Computed values

According to optB88-vdW, As2SeTe2 (R-3m) (on the lattice of Sc2SeTe2) has a bulk modulus of 33 GPa. According to r2SCAN, ZrRuFeSn (F-43m) has a bulk modulus of 196 GPa. At the r2SCAN level, MgMo5Se8 (F-43m) shows a bulk modulus of 107 GPa. At the SevenNet-l3i5 (machine-learned potential) level, CdHg2O3 (Cmc2_1) shows a bulk modulus of 81 GPa. At the PBEsol level, Hg3SnS4 (Pm-3m) (on the lattice of Pb3SnS4) shows a bulk modulus of 26 GPa. At the PBEsol level, CdK2Si (Cmcm) shows a bulk modulus of 18 GPa. According to PET-OMat-S (machine-learned potential), NiPt8 (I4/mmm) has a bulk modulus of 227 GPa. According to r2SCAN, BiBa2AsO6 (Fm-3m) has a bulk modulus of 143 GPa. At the PBEsol level, orthorhombic perovskite MgTiO3 (Pnma) shows a bulk modulus of 194 GPa. When MgTiO3 (R-3) is measured, the bulk modulus is 161 GPa (single crystal, high-pressure single-crystal X-ray diffraction). According to PBEsol, BaTiP2 (R-3m) has a bulk modulus of 76 GPa. At the r2SCAN level, Al4Pd2Sc3 (P-6) (on the lattice of Sc3Pd2In4) shows a bulk modulus of 54 GPa. According to PBEsol, SnGe (P63mc) has a bulk modulus of 53 GPa. At the PBEsol level, Ru8Ir (I4/mmm) shows a bulk modulus of 348 GPa. According to MACE-MPA-0 (machine-learned potential), SnCs2O2 (P-1) has a bulk modulus of 18 GPa. At the PET-MAD-S 1.6 (machine-learned potential) level, Cs3PSeS2 (Cm) (Cm order with 33% unlike pairs) shows a bulk modulus of 15 GPa. At the SevenNet-0 (machine-learned potential) level, GaIrV3Te8 (R3m) shows a bulk modulus of 43 GPa.